DFT results

| compound | symmetry | system | functional | remark | result | measured |
|---|---|---|---|---|---|---|
| Au₂BiSb₃ | #148 | - | r2SCAN+rVV10 | - | total magnetic moment per atom 0.00 μB/atom | - |
| MgPdSi(10-12) slab | #194 | - | r2SCAN | - | E_vac − E_F 4.00 eV | - |
| ZnAlAsSe | Pmm2 | - | HSE06 | - | total magnetic moment per atom 0.00 μB/atom | - |
| Zr4Ni3Rh | Pmm2 | - | r2SCAN | - | total magnetic moment per atom 0.00 μB/atom | - |
| Sc₂₄Rh₈CO₇ | #10 | spin-restricted | r2SCAN | - | volume 16.1 Å3/atom | - |
| LiZr₃Te₆ | #162 | - | optB86b-vdW | - | total magnetic moment per atom 0.00 μB/atom | - |
| Ti₄SiN₃(10-10) slab | #194 | - | r2SCAN | on (10−10), next to Si and Ti | adsorption energy ΔE_ads of H₂ dissociated into neighboring fragments, calculated with r2SCAN 0.02 eV | - |
| HfZr2O6 | Pnnm | - | r2SCAN | - | total magnetic moment per atom 0.00 μB/atom | - |
| MgSnAsP(110) slab | #24 | - | r2SCAN | - | surface formation energy 0.73 J m-2 | - |
| BaWTeO₅F₂ | #14 | - | r2SCAN+rVV10 | - | volume 14.8 Å3/atom | volume 15.17 Å³/atom (293 K, diffraction) |
| 3R β-CuSCN | R3m | interstitial H | the study of a defect (r2SCAN, against HSE06's band edges, with one trapped carrier's self-interaction removed) | - | defect formation energy at mid-gap under the most favorable growth conditions 0.80 eV | - |
| La2MgTiO6 | P21/c | - | r2SCAN+U | - | shear modulus 91 GPa; modulus of elasticity 228 GPa | - |
| TiTaSi | #189 | - | r2SCAN | - | calculated density 9.09 g/cc; cohesive energy 6.43 eV/atom; DOS(E_F) 0.59 per eV per atom | - |
| VMnP2 | Pmc21 | (011) surface | RPBE | - | DFT-RPBE adsorption energy E_ads of H -0.216 eV; RPBE adsorption energy of CO -0.97 eV; RPBE adsorption energy of H relative to that of CO 0.75 eV | - |
| zinc hexafluorosilicate (ZnSiF₆) | #148 | - | r2SCAN+rVV10 | - | calculated density 4.05 g/cc; energy above the convex hull of competing phases -47 meV atom⁻¹; cohesive energy 4.63 eV/atom | - |
| C49 zirconium disilicide(111) slab | - | - | r2SCAN | - | surface formation energy 1.54 J m-2 | - |